Computed values

With DFT-LDA, we obtain for AlB2N2P (I-4m2) (-3.6% uniaxial strain along [100], other dimensions held) a CBM effective mass of 0.31 mₑ.
With PW91, we obtain for Sr3CaF8 (Pm-3m) (remark: doubtful: it includes the strain energy of another functional's geometry) an alloy formation enthalpy from the Fm-3m parent compounds CaF2 and SrF2 of 10.37 meV atom⁻¹.
With PET-OMAD-S (machine-learned potential), we obtain for InBN2 (P-4m2) an incompressibility of 213 GPa.
With DFT (PBEsol), we obtain for ZnCdO2 (P4/mmm) a volume of 12 Å³ per atom.
With DFT (PBEsol), we obtain for D022 Al3V (I4/mmm, No. 139) (under an applied pressure of 12 GPa) a ⟨vF⟩ of 2.257 10⁵ m/s.
Calculations on δ′-NTi2 (I41/amd, No. 141) with r2SCAN+D3(BJ)-ATM yield a calculated Eg of 0.0 eV.
With DFT (PBEsol), we obtain for CuGaTi2 (I4/mmm, No. 139) a mean density of states in a window of roughly ±0.2 eV centred on EF of 1.081 states/eV per atom, a ⟨vF⟩ of 3.187 10⁵ m/s, a G_Hill of 42.48 GPa, a Young's modulus (Voigt–Reuss–Hill average) of 115.5 GPa, a stiffness matrix element C11 of 185.3 GPa and a stiffness matrix element C12 of 90.51 GPa.
Calculations on Cu3Pt2 (P-3m1, No. 164) with DFT (PBE) (remark: doubtful) yield a mean density of states in a window of roughly ±0.2 eV centred on EF of 0.708 states/eV per atom.
With MEAM (force field), we obtain for L11 CuPt a volume of 14 Å³ per atom.
With MACE-MPA-0 (machine-learned potential), we obtain for ReO3-type F3Sc a volume of 17 Å³ per atom. When it is measured, the volume is 16.15 Å³/atom (300 K, diffraction).
With DFT (PBE), we obtain for BGaP2 (P-4m2, No. 115) (remark: doubtful: the cell and its end members may not have kept one structure) an alloy formation enthalpy from the F-43m parent compounds BP and GaP of 232.0 meV atom⁻¹.
Calculations on MoSeTe (R3m, No. 160) with PET-OMat-S+D3(BJ) (machine-learned potential) yield a lowest optical phonon frequency at Γ (imaginary shown as negative) of 142.1 1/cm, a κl,avg (300 K) of 19.44 W m-1 K-1, a κL perpendicular to c at 300 K of 27.37 W m-1 K-1, a c-axis lattice thermal conductivity at 300 K of 3.587 W m-1 K-1 and a mean phonon thermal conductivity κph at 300 K, excluding phonon-isotope scattering of 20.96 W m-1 K-1.
Calculations on zinc-blende GaP (biaxially strained by -1% in the (111) plane) with DFT (PBEsol) yield a calculated minimum direct band gap of 1.874 eV. In the lab, unstrained GaP (F-43m) shows a smallest direct gap of 2.78 eV (E0 end point of the alloy series).
Calculations on antiperovskite AuK3O (biaxially strained by -1% in the (001) plane) with mBJ (remark: doubtful) yield a CBM effective mass of 0.51 mₑ.
Calculations on trigonal FOY (under an applied pressure of 10 GPa) with DFT (PBEsol) yield a volumetric strain of -5.753 %.
With vdW-DF-cx, we obtain for L12 AuCu3 (Pm-3m, No. 221) a volume of 13 Å³ per atom. Experimentally, AuCu3 (Pm-3m) has a volume of 13.08 Å³/atom (diffraction).
With DFT (PBEsol), we obtain for HgTe2Zn (R3m, No. 160) (same cell size and shape as CdZnTe2) an average nearest-neighbor distance of 2.676 angstrom and an average distance from the Hg site to its 4 nearest neighbors of 2.784 angstrom.
With DFT (PBEsol), we obtain for Ga2InP3 (I-4m2, No. 119) a calculated minimum direct band gap of 1.148 eV.
Calculations on Be (P63/mmc, No. 194) with DFT (PBEsol) (remark: without LO-TO splitting) yield a highest optical phonon frequency at Γ of 697 1/cm.
With DFT (PBEsol), we obtain for wurtzite OZn (P63mc, No. 186) (biaxially strained by -0.8% in the (0001) plane) a calculated Eg of 0.7 eV. Experimentally, unstrained OZn (P63mc) has a band gap of 3.2 eV (300 K).
Calculations on AuCd-type MoPt (biaxially strained by +1.5% in the (010) plane) with MEAM (force field) yield a volume of 15 Å³ per atom.
With AM05, we obtain for B1 CaSe (biaxially strained by -1% in the (001) plane) a hole conductivity effective mass (directional harmonic mean) of 0.379 mₑ.
Calculations on TlSe-type InTe2Tl (I4/mcm, No. 140) with r2SCAN+rVV10 yield a hole conductivity effective mass (directional harmonic mean) of 0.321 mₑ.
Calculations on AlBN2 (P3m1, No. 156) (biaxially strained by +1.2% in the (10-10) plane) with PET-OMat-S (machine-learned potential) yield a strain energy per atom of 3.630 meV atom⁻¹ and a direction-averaged in-plane stress σip (positive for tension) of 5.926 GPa.